First-principles data

Task: estimate the DFT-PBEsol result for KReBr6 (space group R-3, No. 148).
Answer: net magnetic moment 0.2 μB per atom

Q: What does hybrid DFT (HSE06) give for In2VF6 (space group C2/m, No. 12) (spins alternating (010) planes)?
A: The net magnetic moment is 0.0 μB per atom.

Q: What does DFT-PBEsol give for Y2Ru2O7 pyrochlore (-2% biaxial strain in the (001) plane)?
A: The net magnetic moment is 0.1 μB per atom.

Task: estimate the AM05+SOC result for Fe2CuCo2NiGa2 (space group P-4m2, No. 115).
Answer: net magnetic moment 0.9 μB per atom

Q: What does DFT-PBEsol give for NiZrO3 (space group R-3, No. 148) (on the lattice of NiTiO3)?
A: The net magnetic moment is 0.4 μB per atom.

Task: estimate the WC result for TiFe2Al (space group P4/mmm, No. 123) (-2.25% biaxial strain in the (100) plane).
Answer: net magnetic moment 0.0 μB per atom
In experiments on unstrained TiFe2Al (phase not stated), the saturation moment per atom is 0.0275 μB (4.2 K).

Q: What does DFT-PBEsol give for Cr4ZrSe8 (space group P-3m1) (+2.25% biaxial strain in the (0001) plane, other dimensions held)?
A: The net magnetic moment is 0.8 μB per atom.

Task: estimate the DFT-PBEsol result for Fe4CoCu3B4 (space group Amm2, No. 38).
Answer: net magnetic moment 0.7 μB per atom

Task: estimate the DFT-PBEsol result for Mn3Si (space group Fm-3m, No. 225) (+0.5% uniaxial strain along [111]) (remark: doubtful).
Answer: net magnetic moment 0.3 μB per atom

Task: estimate the DFT (r2SCAN) result for Mn2NiSn (space group P4/mmm, No. 123).
Answer: net magnetic moment 2.0 μB per atom
Experimentally, Mn2NiSn (alloy, Fm-3m) has a saturation moment per atom of 0.7 μB (3 K, SQUID M(H) extrapolated from 7 T to zero field).

Task: estimate the DFT (LDA) result for CrSe (space group P6_3/mmc, No. 194).
Answer: net magnetic moment 1.3 μB per atom

Task: estimate the MS-PBEl result for CrMg6 (space group Fm-3m) (remark: not the ground state).
Answer: net magnetic moment 0.5 μB per atom

Task: estimate the PBEsol+SOC result for Mg6FeS6O2 (space group I4/mmm, No. 139).
Answer: net magnetic moment 0.1 μB per atom

Task: estimate the HSE06+D3(BJ) result for Nb2MoVS8 (space group Pmm2, No. 25).
Answer: net magnetic moment 0.2 μB per atom

Task: estimate the hybrid DFT (HSE06) result for CaEuMg4Cu4 (space group P-1, No. 2).
Answer: net magnetic moment 0.7 μB per atom

Q: What does hybrid DFT (HSE06) give for L12 Ni3Fe?
A: The net magnetic moment is 1.5 μB per atom.
Measurements on it find a saturation moment per atom of 1.2 μB (Cu3Au type, ordered, approximate).